Q: What does r²SCAN+D4 give for rhombohedral BiCl$_3$ in R32?
A: The volume is 29.0 Å³ per atom.
In the lab, BiCl3 (Pna21) shows a volume of 27.58 Å³/atom (diffraction).

Q: What does r²SCAN+rVV10 give for LuAu4 in I4/m (no spin)?
A: The volume is 18.2 Å³ per atom.

Q: What does r²SCAN give for orthorhombic PbAcO$_2$Cl in Cmcm?
A: The volume is 21.2 Å³ per atom.

Task: estimate the r²SCAN+rVV10 result for monoclinic NaCu$_2$Se$_2$ in C2/m.
Answer: volume 20.8 Å³ per atom

Task: estimate the r²SCAN+rVV10 result for tetragonal NH$_4$Na$_2$I$_3$ in I$\bar{4}$2m.
Answer: volume 22.9 Å³ per atom

Q: What does r²SCAN give for orthorhombic TlAgF$_2$ in Pmmn?
A: The volume is 17.0 Å³ per atom.

Q: What does r²SCAN give for tetragonal TiGeO$_4$ in I$\bar{4}$?
A: The volume is 20.5 Å³ per atom.

Q: What does r²SCAN+rVV10 give for monoclinic In$_2$ZrBr$_3$Cl$_3$ in Cm?
A: The volume is 29.3 Å³ per atom.

Task: estimate the GGA-PBE result for YPd2Bi in Fm-3m.
Answer: volume 21.0 Å³ per atom

Q: What does optB86b-vdW give for beta-SrCN$_2$?
A: The volume is 17.0 Å³ per atom.
In the lab, SrCN2 (R-3m) shows a volume of 17.12 Å³/atom (293 K, diffraction).

Task: estimate the HSE result for HfOF2 in P4/mmm.
Answer: volume 17.1 Å³ per atom

Task: estimate the r²SCAN+rVV10 result for rhombohedral KPb$_2$BiTe in R3m.
Answer: volume 36.8 Å³ per atom

Task: estimate the r²SCAN+rVV10 result for rhombohedral BiMnCrTe$_4$ in R3m.
Answer: volume 28.2 Å³ per atom

Q: What does r²SCAN+rVV10 give for demicheleite-(I) (BiSI) in Pnma?
A: The volume is 30.9 Å³ per atom.
When BiSI (Pnma) is measured, the volume is 29.62 Å³/atom (diffraction).

Q: What does r²SCAN give for cubic ScRhH$_3$ in Pm$\bar{3}$m?
A: The volume is 8.7 Å³ per atom.

Task: estimate the GGA-PBEsol result for Zr2HgC in P63/mmc.
Answer: volume 17.5 Å³ per atom

Q: What does r²SCAN give for hexagonal BaVS3 in P63/mmc?
A: The volume is 22.4 Å³ per atom.
When it is measured, the volume is 21.97 Å³/atom (diffraction).

Q: What does r²SCAN give for Lu3ScPb2Te2 in R-3m?
A: The volume is 28.3 Å³ per atom.

Task: estimate the r²SCAN+rVV10 result for trigonal In$_2$GaSbSe$_3$ in P3m1.
Answer: volume 29.0 Å³ per atom

Q: What does r²SCAN+rVV10 give for orthorhombic LiSbSCl$_2$ in Cmcm?
A: The volume is 21.8 Å³ per atom.

Q: What does r²SCAN+rVV10 give for hexagonal Ti$_2$InB$_2$ in P$\bar{6}$m2?
A: The volume is 12.8 Å³ per atom.

Task: estimate the r²SCAN result for hexagonal Nb$_2$BAs in P$\bar{6}$m2.
Answer: volume 15.6 Å³ per atom

Task: estimate the r²SCAN+rVV10 result for MgHgPO4 in C2/c.
Answer: volume 13.2 Å³ per atom

Task: estimate the r²SCAN result for hexagonal YbRh$_6$Si$_4$ in P$\bar{6}$m2.
Answer: volume 14.3 Å³ per atom